Simulation summary

## CuInW2O8 (C2/c, no. 15)
HSEsol results
calculated min. direct gap: 2.05 eV
calculated fundamental gap including spin–orbit effects: 1.97 eV
crystallographic density D_x: 8.16 g/cm³
decomposition energy (negative if stable): 0 meV atom⁻¹

## Y2GeO4S (Pbcm, no. 57)
DFT-HSE06 results
calculated min. direct gap: 3.38 eV
calculated fundamental gap including spin–orbit effects: 3.38 eV
crystallographic density D_x: 4.95 g/cm³
decomposition energy (negative if stable): 72 meV atom⁻¹

## PdCO3 (P21/m, no. 11)
HSE06+D3 results
calculated min. direct gap: 1.98 eV
crystallographic density D_x: 4.67 g/cm³

## SrTa2O6 (Pnma, no. 62)
DFT-HSE06 results
calculated min. direct gap: 4.86 eV
lab value: band gap = 4.4 eV (orthorhombic)

## BaNbF7 (Pa-3, no. 205)
DFT-HSE06 results
calculated min. direct gap: 7.15 eV

## HgZnCl4 (I222, no. 23)
DFT-HSE06 results
calculated min. direct gap: 3.63 eV

## Cd2Al4S7 (Fmm2, no. 42)
r²SCAN+rVV10 results
calculated min. direct gap: 2.37 eV

## RbV4O10 (P-1, no. 2)
PBE0 results
calculated min. direct gap: 2.73 eV
crystallographic density D_x: 3.57 g/cm³
decomposition energy (negative if stable): 22 meV atom⁻¹

## chalcopyrite AgAlSe2 (I-42d)
DFT-HSE06 results
calculated min. direct gap: 2.32 eV
calculated fundamental gap including spin–orbit effects: 2.28 eV
lab value: band gap = 2.5 eV, band gap = 2.7 eV (powder, diffuse reflectance)

## La2Y5Hf6N15 (Cm, no. 8)
DFT-r2SCAN results
calculated min. direct gap: 0.82 eV

## marcasite LiO2
DFT-HSE06 results
calculated min. direct gap: 2.36 eV

## Na3Y3HgO7 (R3, no. 146)
DFT-HSE06 results
calculated min. direct gap: 3.58 eV
crystallographic density D_x: 5.72 g/cm³
decomposition energy (negative if stable): 54 meV atom⁻¹

## Cd9Te7Se2 (F-43m, no. 216)
DFT-HSE06 results
calculated min. direct gap: 0.96 eV

## Ba2SrIn2O6 (I4/mmm, no. 139)
DFT-HSE06 results
calculated min. direct gap: 3.07 eV
calculated fundamental gap including spin–orbit effects: 2.24 eV
crystallographic density D_x: 6.28 g/cm³
decomposition energy (negative if stable): 1 meV atom⁻¹

## (H3O)PbFe5(HSO4)6(SO4)6 (P1, no. 1)
r²SCAN+U+rVV10 results
calculated min. direct gap: 2.28 eV

## BN (Fmm2, no. 42)
DFT-HSE06 results
calculated min. direct gap: 5.93 eV
lab value: BN (hexagonal (layered), P63/mmc): smallest direct gap = 6.42 eV (film, 300 K, photocurrent excitation spectroscopy)